cubic Laves phase LaNi2, Pt_{Ni} center, 1 in every 16 substituted by DFT (PBE) → substitutional energy -1.31 eV
Ge5HfN8 in Pm, C_{N} center (site 1 of 8), 1 in every 16 substituted by DFT (r2SCAN) (remark: doubtful: it includes the strain energy of another functional's geometry) → substitutional energy 2.42 eV
ordered Ga0.75Al0.25Sb in R3m, Va_{Ga}[0] center (site 1 of 3), pure-element reservoirs, 32-atom supercell by PET-OMat-S (machine-learned potential) → defect formation enthalpy ΔHf 1.99 eV
antifluorite Mg2Sn in Fm-3m, (111) slab, t_film = 15.6 Å by DFT (PBE) (remark: doubtful: it includes the strain energy of another functional's geometry) → γ_surf 0.44 J m⁻²
CsRbTeSe4 in Cm by DFT (PBEsol) (remark: doubtful) → hole conductivity effective mass (directional harmonic mean) 0.557 m_e
HfGeTi2O8 in P3, N_{O} center (next to 1 Hf and 1 Ti), 4.17% N doping by DFT (r2SCAN) (remark: doubtful: the run may have ended in a false, metastable or unconverged electronic or spin state) → theoretical energy separation between the highest filled and lowest empty states 0.000 eV
Fe2PCl in P4mm, 2D sheet, number of layers: 2 by DFT (PBE) → net spin moment 1.10 μB per atom
CSi3 in P3m1, (11-20) surface, 3.4 Å film by DFT (PBE) → average nearest-neighbor distance ⟨dNN⟩ 1.911 Å, height difference between the highest and lowest nuclei in the film 2.721 Å, shortest interatomic distance 1.770 Å
Li2Mg4CoAu in R-3m by WC → theoretical band gap Eg 0.00 eV
MnCoPdNi in Pmm2 by DFT (PBEsol) (remark: doubtful) → density of electronic states g(E) within roughly 0.2 eV on either side of the Fermi level 0.861 states/eV per atom
ScInO3 in R3c, (11-20) slab, t_film = 5.4 Å by vdW-DF → E_vac − E_VBM 6.49 eV
zinc blende GaP by DFT (PBE) → length of lattice vector a 5.510 Å, volumetric mass density 3.998 g/cm³, average nearest-neighbor distance ⟨dNN⟩ 2.386 Å, average distance between Ga and its 4 nearest neighbours 2.386 Å; vs lab value: a = 5.45 Å (zinc blende), density 4.1297 g/cm³ (single crystal, 300 K)
rock-salt CdS in Fm-3m, (001) surface, 13.6 Å film by hybrid DFT (HSE06) → theoretical band gap Eg 0.99 eV; vs lab value: bulk CdS (hexagonal (greenockite)): band gap 2.42 eV (direct)
SnMgO2 in P21/m, (010) surface, 7.0 Å film by HSE06@PBE → theoretical Eg^dir 2.740 eV
ordered Sn0.5Ge0.125Si0.375 in R3m, B_{Si} center (next to 3 Ge and 1 Si), doped at 1 in 12, biaxially strained by +1% in the (0001) plane by DFT (PBEsol) → density of electronic states g(E) within roughly 0.4 eV on either side of the Fermi level 0.175 states/eV per atom
Mg3ZnO4 in R-3m, (11-20) surface, 7.6 Å film by HSE06+D3(BJ)-ATM → E_vac − E_VBM 5.49 eV
Zn3CdCl6Br2 in P3m1 by PET-MAD-S 1.6+D3(BJ) (machine-learned potential) → average volume per atom 22.8 Å^3/atom
ordered Cd0.4Hg0.6Se0.4Te0.6 in Imm2 by DFT (PBEsol) → length of lattice vector a 4.511 Å, lattice parameter b 4.512 Å, lattice parameter c 31.58 Å, volumetric mass density 7.064 g/cm³, average nearest-neighbor distance ⟨dNN⟩ 2.727 Å, shortest interatomic distance 2.665 Å
WSeTe in P6_3mc, 2D sheet, number of layers: 2 by DFT (PBE) → theoretical Eg^dir 0.857 eV
Nb4CN in P2_1/m by PET-OMAD-S (machine-learned potential) → bulk modulus B 204 GPa
ZrGeSi4N8 in Pm by revPBE (remark: doubtful: it includes the strain energy of another functional's geometry) → formation energy referenced to the P21/m phases of GeSi2N4 and ZrSi2N4 29.13 meV atom⁻¹
monoclinic ZrO2 in P2_1/c, (001) slab, t_film = 8.0 Å by DFT (PBE) (remark: doubtful: the cells may differ in a second way, such as a distortion that only some of them made, so their differences needn't come from the stated change) → theoretical band gap Eg 3.94 eV; vs lab value: bulk ZrO2 (P21/c): band gap 5.5 eV
Ba2RuNbO6 in P4/mmm by DFT (r2SCAN) → density of electronic states g(E) within roughly 0.4 eV on either side of the Fermi level 0.210 states/eV per atom, spin polarization P close to the Fermi level -58.65 %, largest atomic spin magnetic moment 0.909 μ_B
SiGe in P3m1, (11-20) surface, 6.0 Å film, hydrogen-capped by DFT (LDA) → theoretical band gap Eg 1.43 eV; vs lab value: Si0.5Ge0.5 (alloy, amorphous): optical gap 1.43 eV (film, hydrogenated a-Si,Ge:H, about 50 at.% Ge, magnetron sputtered, Tauc plot)
NiAs-type NiTe in P63/mmc, (11-20) surface, 4.0 Å film by DFT (PBEsol) → work function 4.35 eV
fluorite-type NiSi2, (111) slab, t_film = 15.7 Å by DFT (PBE) → density of electronic states g(E) within roughly 0.2 eV on either side of the Fermi level 0.328 states/eV per atom
Al2NP in P3m1, (11-20) slab, t_film = 6.9 Å by DFT (PBE) → EA 3.74 eV
LaCu2Si2 in I4/mmm, As substituting for Si, 1 in 10 by PW91 (remark: doubtful: it includes the strain energy of another functional's geometry) → substitutional energy -0.31 eV
alpha-MgCl2 in R-3m, sheet, 2 layers by r²SCAN+D3(BJ) → average nearest-neighbor distance ⟨dNN⟩ 2.492 Å, thickness excluding van der Waals radii 8.613 Å, mean interlayer distance 5.873 Å
SrAl4 in I4/mmm, (100) slab, t_film = 8.8 Å by DFT (PBEsol) → γ_surf 0.91 J m⁻²
wurtzite AlN by PBE+D3(BJ) → theoretical Eg^dir 4.358 eV; vs lab value: band gap 6.3 eV (direct)
ordered MgSbSe1.5S1.5, 2D sheet by DFT (PBE) (remark: doubtful) → E_vac − E_VBM 5.93 eV